Computed values

r²SCAN+U gives monoclinic NiCrO(PO4) (No. 15) a volume of 11 Å³/atom.

r²SCAN+rVV10 predicts that triclinic Pb2(Se2)(SeH)2 (No. 1) has a volume of 25 Å³/atom.

r2SCAN gives tetragonal Cs4Sr3F10 (No. 139) a volume of 23 Å³/atom.

r2SCAN gives orthorhombic SrMg2Al (No. 63) a volume of 28 Å³/atom.

r2SCAN gives monoclinic YCuTeS (No. 14) a volume of 22 Å³/atom.

r²SCAN+rVV10 gives triclinic C8H12N2O3 (No. 2) a volume of 8 Å³/atom.

r²SCAN+rVV10 gives monoclinic Rb2TlTeSe (No. 11) a volume of 38 Å³/atom.

r²SCAN+rVV10 gives Gd2GeI2 (P-3m1) a volume of 33 Å³/atom.

r2SCAN predicts that Y2Ni4Al5 (Fmmm) has a volume of 16 Å³/atom.

r²SCAN+U gives orthorhombic Sr2GdCu2GaO7 (No. 46) a volume of 13 Å³/atom.

r²SCAN+rVV10 gives tetragonal SrRuSb2 (No. 129) a volume of 26 Å³/atom.

r²SCAN+U predicts that 2H-strontium cobaltite has a volume of 12 Å³/atom. In experiments on SrCoO3 (Pm-3m), the volume is 11.23 Å³/atom (diffraction).

r2SCAN predicts that orthorhombic MoCrB (No. 62) has a volume of 11 Å³/atom.

r2SCAN predicts that orthorhombic Sc5Ni2Te2 (No. 62) has a volume of 21 Å³/atom.

r²SCAN+rVV10 gives monoclinic BaGeP2 (No. 15) a volume of 26 Å³/atom.

r2SCAN predicts that monoclinic PdAu4In (No. 12) has a volume of 18 Å³/atom.